Calculated properties

1. Ga$_{4}$SnSb$_{2}$Te in I$\bar{4}$2m, #121: r2SCAN theoretical bandgap 0.37 eV
2. HoFeCoGe$_{2}$ in I$\bar{4}$m2, #119: r2SCAN formation energy from the elements -0.48 eV/atom
3. Cd$_{4}$OF$_{6}$ in P4$_{2}$/nmc, #137: r2SCAN modulus of rigidity (G) 33 GPa, E-modulus 89 GPa
4. ordered SiSe$_{0.25}$S$_{0.75}$ in P$\bar{1}$, #2: r²SCAN+rVV10 crystallographic density D$_{x}$ 2.97 g/cm^3, decomposition energy (negative if stable) 444 meV atom⁻¹, cohesive energy (E$_{coh}$) 3.97 eV/atom, density of states at the Fermi level 0.03 per eV per atom
5. Ti3WN6 in Cmc21: r2SCAN crystallographic density D$_{x}$ 6.22 g/cm^3, decomposition energy (negative if stable) 226 meV atom⁻¹, cohesive energy (E$_{coh}$) 6.18 eV/atom
6. CsRb$_{2}$LuTe$_{3}$ in C2/m, #12: HSEsol formation energy from the elements -1.31 eV/atom
7. La$_{7}$Sn$_{3}$N$_{2}$ in Cmmm, #65: r2SCAN modulus of rigidity (G) 30 GPa, E-modulus 77 GPa
8. Ca$_{3}$Nb$_{2}$O$_{8}$ in I4$_{1}$/a, #88: r2SCAN MFP below which phonons contribute 50% of κ$_{lat}$ at 300 K (r²SCAN, BTE) 13.1 nm, relative weight of four-phonon processes in the scattering of heat-conducting phonons at 300 K (r2SCAN Boltzmann transport) 8.1 %
9. Ag$_{2}$HgGeSe$_{2}$S$_{2}$ (100) surface in C2, #5: r2SCAN ionization potential (IP) 5.24 eV
10. LaMg5Ir2 in Immm: r2SCAN net magnetic moment μ 0.00 Bohr magnetons per atom
11. CaSc2Te4 in C2/m: r2SCAN formation energy from the elements -1.58 eV/atom
12. ordered CuGa$_{0.5}$Al$_{0.5}$Se$_{2}$ in I$\bar{4}$, #82: r²SCAN+rVV10 crystallographic density D$_{x}$ 5.22 g/cm^3, decomposition energy (negative if stable) 1 meV atom⁻¹, cohesive energy (E$_{coh}$) 3.88 eV/atom
13. Ga2Te2Se in Cc: r²SCAN+rVV10 net magnetic moment μ 0.00 Bohr magnetons per atom
14. Y$_{4}$Ni$_{2}$GaGe$_{4}$ (201) surface in C2/m, #12, spin-restricted: r2SCAN γ$_{surf}$ 1.21 J m-2
15. SrV$_{4}$S$_{8}$ in R3m, #160: r2SCAN V/N 20.0 Å3/atom
16. Sc3Ir2 in P-3m1: r²SCAN+rVV10 current spin polarization (I$_{maj}$ − I$_{min}$)/(I$_{maj}$ + I$_{min}$) 0.00 %, root mean square Fermi velocity 3.98 10⁵ m/s, minimum plasma frequency over all directions 3.30 eV, ρλ 14.8 10⁻¹⁶ Ω m², (ρλ)_min (best transport axis) 9.8 10⁻¹⁶ Ω m², resistivity–mean free path product along the least favorable axis 19.8 10⁻¹⁶ Ω m²
17. Ca$_{3}$Al$_{4}$Si$_{6}$ in P$\bar{3}$m1, #164: PBEsol with the coupling to phonons electronic specific heat coefficient γ 6.95 mJ/(mol K²)
18. Cu$_{2}$GaBS$_{4}$ in I$\bar{4}$2m, #121, temperature: 300: r2SCAN c-axis phonon thermal conductivity κ$_{ph}$ at T = 300 K (Boltzmann transport equation, r²SCAN meta-GGA) 6.71 W m-1 K-1
19. AgCuZnGeTe4 in I-4, temperature: 300: r2SCAN c-axis phonon thermal conductivity κ$_{ph}$ at T = 300 K (Boltzmann transport equation, r²SCAN meta-GGA) 3.51 W m-1 K-1
20. Cu$_{2}$SiSe$_{3}$ in Cc, #9: r2SCAN r2SCAN phonon thermal conductivity in the a direction at 300 K from Boltzmann transport theory 3.56 W m-1 K-1, phonon thermal conductivity along b at 300 K from r²SCAN Boltzmann transport calculations 3.61 W m-1 K-1, c-axis phonon thermal conductivity κ$_{ph}$ at T = 300 K (Boltzmann transport equation, r²SCAN meta-GGA) 3.79 W m-1 K-1, MFP below which phonons contribute 50% of κ$_{lat}$ at 300 K (r²SCAN, BTE) 139.5 nm, isotropic average of the lattice thermal conductivity tensor at 300 K without isotopic disorder (phonon Boltzmann equation, r2SCAN meta-GGA) 3.63 W m-1 K-1, 4-phonon to total scattering rate ratio τ$_{4ph}$⁻¹/τ$_{tot}$⁻¹ for heat-carrying modes at 300 K (r2SCAN) 13.49 %
21. Ba$_{5}$(BO$_{3}$)$_{3}$(CN) in C222$_{1}$, #20: strained cells' stresses (r²SCAN) longitudinal modulus used as AMSET input 96 GPa
22. 9R Li: optB86b-vdW theoretical bandgap 0.00 eV [experimental value: band gap 0 eV (a metal, no gap)]
23. Ti3Sn7O20 in Cmmm: evGW0 theoretical bandgap 4.56 eV
24. LaYTe$_{3}$ in Cmcm, #63: r²SCAN+rVV10 formation energy from the elements -1.78 eV/atom
25. Sc$_{2}$Ti$_{2}$O$_{7}$ in C2/c, #15: r²SCAN+U+rVV10 formation energy from the elements -3.56 eV/atom
26. double perovskite Ba$_{2}$InNbO$_{6}$: Boltzmann equation in the hybrid HSE06 off-diagonal share of the lattice thermal conductivity at 300 K in an HSE06 BTE calculation 8.54 %, lattice thermal conductivity anisotropy ratio κ$_{max}$/κ$_{min}$ at 300 K (BTE, HSE06) 1.00, smallest principal value of the HSE06 BTE lattice thermal conductivity tensor at 300 K 4.92 W m-1 K-1, mean relative phonon linewidth at 300 K (BTE, HSE06) 2.70 %, κ$_{l}$,avg (HSE06, T = 300 K) 4.92 W m-1 K-1
27. Cu2HgSiTe3S in Cm: AMSET without the carriers' screening of phonons (r²SCAN's bands fitted to HSE06's, with spin-orbit coupling) Seebeck coefficient calculated with AMSET at 600 K and an electron concentration of 10¹⁹ cm⁻³ -240 μV K⁻¹, electron POP scattering rate at 600 K (undoped crystal) 58.5 per ps, Fröhlich scattering fraction for electrons in the impurity-free crystal at 600 K 90 %, electron conductivity σ$_{n}$ at 600 K (10¹⁹ electrons/cm³, AMSET) 165 S/cm
28. Ni2In-type MnPtGa: r²SCAN, with independent particles Im(ñ) of the film at 365 nm 2.15, refractive index n of the film at 365 nm 2.42
29. Y5S6 in C2/m: r²SCAN+rVV10 polarization contrast in reflectance at 633 nm 14 points, average interband ε$_{2}$ from 800 to 2500 nm 7.4, average C$_{abs}$/V of a small sphere in water (λ = 700–1350 nm) 23.5 μm² per μm³, average C$_{abs}$/V of a small sphere in water (λ = 400–700 nm) 23.4 μm² per μm³
30. Tm$_{3}$Rh$_{4}$Cd (11$\bar{2}$0) surface in R$\bar{3}$m, #166: r2SCAN γ$_{surf}$ 1.55 J m-2
31. Li$_{2}$CeN$_{2}$ in P$\bar{3}$m1, #164: HSE06 theoretical smallest direct gap 2.80 eV, theoretical electronic band gap E$_{g}$ with SOC included 2.69 eV
32. Hg$_{3}$SbBr$_{2}$Cl in Pm, #6: r²SCAN+rVV10 crystallographic density D$_{x}$ 6.71 g/cm^3, decomposition energy (negative if stable) 83 meV atom⁻¹, cohesive energy (E$_{coh}$) 1.75 eV/atom